formula	symmetry	case	method	remark	result	lab value
tetragonal lutetium nickel borocarbide (LuNi2B2C)	I4/mmm	(100) face, film 5.1 angstroms in thickness	MS2	-	work function Φ 4.29 eV	-
orthorhombic lanthanum rhodate	-	-	HSE06 hybrid DFT	-	theoretical maximum gap around the Fermi energy 2.152 eV; theoretical HOMO-LUMO gap 2.152 eV	band gap = 1.6 eV
trigonal Pb3C2Ge	P3m1	(11-20) face, film 4.0 angstroms in thickness	DFT (PBE)	-	γ_surf 0.48 J m-2	-
B3 aluminium phosphide	-	-	DFT-LDA	-	theoretical maximum gap around the Fermi energy 1.435 eV; theoretical HOMO-LUMO gap 1.435 eV	band gap = 2.45 eV (300 K, indirect absorption edge)
InBi	P4/nmm	-	PBE+D4	doubtful: it includes the strain energy of another functional's geometry	E_form -0.01 eV per atom	-
NaTl-type LiCd	-	(111) face, film 3.8 angstroms in thickness	LDA (VWN)	doubtful: it includes the strain energy of another functional's geometry	γ_surf 1.16 J m-2	-
rhombohedral YSc4N5	R-3m	nitrogen-site carbon (C_N) (site 3 of 3), doped with 20% carbon	DFT (PBEsol)	-	lattice constant a 3.228 Å; lattice constant c 40.07 Å; ⟨d⟩ from the doped site to its 6 NNs 2.331 Å; ΔV/V (per-atom volumes) 2.240 %	-
tetragonal CeRu2Si2	I4/mmm	-	DFT (PBEsol)	-	lattice constant a 4.154 Å; lattice constant c 9.602 Å	a = 4.197, c = 9.797 Å (body-centred tetragonal ThCr2Si2 type, diffraction)
InGaSbP	I212121	-	PET-MAD-S 1.6 (machine-learned potential)	-	volume per atom 27.0 Å3/atom	-
orthorhombic Cu2SeSO8	Amm2	-	SevenNet-0 (machine-learned potential)	-	volume per atom 12.1 Å3/atom	-
Si2N2O	Cmc21	neutral Cu interstitial, 30-atom cell, from the pure elements	WC	doubtful: it includes the strain energy of another functional's geometry	E_form 4.03 eV	-
orthorhombic TiPtSi2	Pmn21	(100) face, film 8.1 angstroms in thickness	r2SCAN meta-GGA	-	theoretical band gap Eg 0.00 eV	-
Ta2NiSe5	Cmcm	sheet, 1 layer	PBE+D3(BJ)	-	electronic DOS in a window of about ±0.2 eV centered on the Fermi energy 0.213 states/eV per atom	-
trigonal Sn2S2SeTe	P3m1	tellurium-site bismuth (Bi_Te), -2% biaxial strain in the (0001) plane (indexed on the ordered cell), 1 in 4	DFT-LDA	-	electronic DOS in a window of about ±0.4 eV centered on the Fermi energy 0.276 states/eV per atom	-
Cs2SiAsP	Ima2	-	PBE+D3(BJ)	-	effective mass of electrons 0.54 m_0	-
hexagonal niobium diselenide (NbSe2)	P63/mmc	sheet, 2 layers thick	LDA (VWN)	-	electronic DOS in a window of about ±0.2 eV centered on the Fermi energy 0.864 states/eV per atom	-